{"compound": "B2NP", "space_group": "P-6m2", "method": "r2SCAN+rVV10", "cell volume per atom [Å³/atom]": 12}
{"compound": "cubic perovskite BaTiO3", "system": "+2% biaxial strain in the (111) plane", "method": "rigid-ion Morse (force field)", "cell volume per atom [Å³/atom]": 13, "experiment": "unstrained BaTiO3 (Pm-3m): volume 12.87 Å³/atom (diffraction)"}
{"compound": "SrFCl", "space_group": "P6_3/mmc", "method": "revPBE", "cell volume per atom [Å³/atom]": 23, "experiment": "SrFCl (P4/nmm): volume 19.74 Å³/atom (diffraction)"}
{"compound": "Ga2AlPAs2", "space_group": "P3m1", "system": "-0.75% biaxial strain in the (11-20) plane", "method": "MACE-MPA-0 (machine-learned potential)", "cell volume per atom [Å³/atom]": 22}
{"compound": "tin niobium titanium oxide (Sn2NbTiO6)", "space_group": "I4mm", "system": "+1.5% biaxial strain in the (001) plane", "method": "DFT-PBEsol", "cell volume per atom [Å³/atom]": 13}
{"compound": "SnGeSi10", "space_group": "Cm", "method": "DFT-PBE", "cell volume per atom [Å³/atom]": 22}
{"compound": "tin germanide (SnGe)", "space_group": "P6_3mc", "system": "+1.2% uniaxial strain along [0001]", "method": "DFT-PBEsol", "cell volume per atom [Å³/atom]": 29}
{"compound": "platinum gold indium germanide (PtAuIn2Ge2)", "space_group": "R-3m", "system": "-1.6% uniaxial strain along [11-20]", "method": "DFT-PBE", "cell volume per atom [Å³/atom]": 22}
{"compound": "PtTa4C4Sn", "space_group": "P3m1", "system": "at 4.5 GPa", "method": "PET-MAD-S 1.6 (machine-learned potential)", "cell volume per atom [Å³/atom]": 15}
{"compound": "SnO2", "space_group": "P6222", "method": "rigid-ion Morse (force field)", "cell volume per atom [Å³/atom]": 24, "experiment": "SnO2 (P42/mnm): volume 11.92 Å³/atom (diffraction)"}
{"compound": "MnCoPdNi intermetallic", "space_group": "Pmm2", "method": "MACE-MPA-0 (machine-learned potential)", "cell volume per atom [Å³/atom]": 13}
{"compound": "gallium aluminum antimonide (GaAl5Sb6)", "space_group": "P3m1", "method": "SevenNet-0 (machine-learned potential)", "cell volume per atom [Å³/atom]": 30}
{"compound": "GeSi3", "space_group": "P2/m", "system": "-0.5% uniaxial strain along [100]", "method": "PET-OMAD-S (machine-learned potential)", "cell volume per atom [Å³/atom]": 21}
{"compound": "lanthanum scandium oxide (LaScO3)", "space_group": "C2/m", "system": "-1.5% biaxial strain in the (100) plane", "method": "MACE-MPA-0 (machine-learned potential)", "cell volume per atom [Å³/atom]": 16, "experiment": "unstrained LaScO3 (Pnma): volume 13.31 Å³/atom (diffraction)"}
{"compound": "Cu15Al4 intermetallic", "space_group": "P4/mmm", "method": "PET-MAD-S 1.6 (machine-learned potential)", "cell volume per atom [Å³/atom]": 12}
{"compound": "SrHg", "space_group": "Pm-3m", "method": "DFT-PBEsol", "cell volume per atom [Å³/atom]": 30, "experiment": "volume 30.16 Å³/atom (diffraction)"}
{"compound": "CoCuAl2 intermetallic", "space_group": "Cmme", "system": "+1.5% biaxial strain in the (001) plane", "method": "EAM (force field)", "remark": "doubtful: it relaxed to a cell whose proportions differ from the given one's by over 8%", "cell volume per atom [Å³/atom]": 14}
{"compound": "calcium magnesium hydride (CaMg3H8)", "space_group": "Immm", "method": "DFT-PBEsol", "cell volume per atom [Å³/atom]": 11}
{"compound": "strontium ruthenium niobium oxide (Sr2RuNbO6)", "space_group": "I4/m", "system": "+1.5% biaxial strain in the (001) plane", "method": "DFT-PBEsol", "cell volume per atom [Å³/atom]": 13}
{"compound": "LiLa2ZnGa2 intermetallic", "space_group": "P-6m2", "method": "DFT-PBE", "cell volume per atom [Å³/atom]": 24}
{"compound": "MnFe2Pt4Ni5 intermetallic", "space_group": "Pmm2", "method": "DFT (LDA)", "cell volume per atom [Å³/atom]": 12}
{"compound": "MgCNi3", "space_group": "Pm-3m", "system": "-0.8% biaxial strain in the (001) plane", "method": "DFT-PBEsol", "cell volume per atom [Å³/atom]": 11}
{"compound": "8H-ZnS", "space_group": "P63mc", "method": "DFT (LDA)", "cell volume per atom [Å³/atom]": 19, "experiment": "volume 19.71 Å³/atom (8-layer polytype, diffraction)"}
{"compound": "Sr2PdO3", "space_group": "Immm", "system": "+2% uniaxial strain along [001]", "method": "WC", "cell volume per atom [Å³/atom]": 15, "experiment": "unstrained Sr2PdO3 (Immm): volume 15.05 Å³/atom (diffraction)"}